First-principles data

r2SCAN+U gives CsCo2O4 [I-4] a calculated bandgap energy of 1.25 eV. r²SCAN gives Mn$_{2}$NiSn$_{6}$ [I4/m] a site magnetic moment (max.) of 3.61 μB, a magnetisation μ$_{0M}$ of 0.00 T, an unsigned degree of spin polarisation at E$_{F}$ of 0.0 % and an energy of the lowest non-ferromagnetic order relative to the ferromagnetic state of -50 meV per magnetic atom. r2SCAN+rVV10 gives Tl2ReBr6 [I4/m] a site magnetic moment (max.) of 1.92 μB, a magnetisation μ$_{0M}$ of 0.00 T and an energy of the lowest non-ferromagnetic order relative to the ferromagnetic state of -20 meV per magnetic atom. diffusion Monte Carlo on cohesion (with LDA's fixed nodes) predicts that Ba2ZrS4 [I4/mmm] has an atomisation energy per atom calculated with diffusion QMC of 5.26 eV/atom. HSE predicts that Ba2PbWO6 [I4/m] has a mean atomic volume of 16.1 Å3/atom. r²SCAN predicts that CoO$_{4}$Sr$_{2}$ [Ama2] has a ΔE$_{f}$ of -2.27 eV/atom. r2SCAN linear response, mean field gives H$_{3}$KNi [Pm$\bar{3}$m] a molecular-field Néel point from a linear-response calculation of 1002 K. r²SCAN gives Na5InS4 [P-421c] a mean atomic volume of 24.9 Å3/atom. r²SCAN predicts that Se$_{4}$ThZn$_{2}$ [Cccm] has a ΔE$_{f}$ of -1.26 eV/atom. In experiments on Li4O4Si (P21/m), the density is 2.326 g/cm³. HSE predicts that Li$_{4}$O$_{4}$Si [P$\bar{4}$3m] has a calculated minimum vertical gap between the valence and conduction bands of 7.98 eV, a ρ of 2.61 g cm⁻³ and a formation energy with respect to competing phases of 188 meV atom⁻¹. derived from G0W0 with the Bethe-Salpeter equation (from r2SCAN) gives LiLa2VO6 [R-3] a calculated absolute offset of the optical energy gap from 2.1 eV of 0.37 eV. HSE predicts that Cr$_{2}$O$_{5}$Ti [C2/c] has a calculated bandgap energy of 3.18 eV. r²SCAN predicts that H$_{4}$Na$_{2}$Pd [P4/mmm] has a r2SCAN high-frequency relative permittivity of 4.79. r2SCAN+rVV10 gives FeNb$_{2}$S$_{4}$ [Cc] a transport spin polarization for the optimal current direction of 0.0 %, a maximum altermagnetic spin splitting of 0.00 eV, an average AM spin splitting of 0.000 eV and an E(lowest non-altermagnetic order) − E(lowest altermagnetic order) of -1.2 meV per magnetic atom. r²SCAN predicts that Ba2YbTaO6 [Fm-3m] has a ΔE$_{f}$ of -3.38 eV/atom. r²SCAN predicts that KNiF2 [P4/mmm] has a magnetization M of 0.00 μ_B/atom. r²SCAN gives LaNiGeN [P4/nmm] (remark: the magnetic order is undecided) a site magnetic moment (max.) of 0.35 μB, a magnetisation μ$_{0M}$ of 0.00 T, an unsigned degree of spin polarisation at E$_{F}$ of 0.0 % and an energy of the lowest non-ferromagnetic order relative to the ferromagnetic state of -3 meV per magnetic atom. GGA-PBE predicts that CLiNO [R3m] has a ΔE$_{f}$ of -0.98 eV/atom. HSE predicts that AgKMoS$_{4}$ [I$\bar{4}$] has a calculated minimum vertical gap between the valence and conduction bands of 2.32 eV. GGA-PBEsol gives MnFeS2 [Pccm] a ρ of 4.47 g cm⁻³ and a density of states at the Fermi level of 0.74 per eV per atom. r2SCAN+rVV10 predicts that CN$_{2}$Yb [R$\bar{3}$m] has a ΔE$_{f}$ of -1.01 eV/atom. In the lab, Cl6Cs2Pt (Fm-3m) shows an optical gap of 2.16 eV (powder). HSE predicts that vacancy-ordered double perovskite Cl$_{6}$Cs$_{2}$Pt has a calculated minimum vertical gap between the valence and conduction bands of 3.31 eV. HSE predicts that BaO$_{7}$S$_{2}$ [Imm2] has a calculated minimum vertical gap between the valence and conduction bands of 6.97 eV, a ρ of 2.94 g cm⁻³ and a formation energy with respect to competing phases of 90 meV atom⁻¹. HSE gives FN$_{3}$Na$_{2}$ [C2/m] a calculated bandgap energy of 5.39 eV.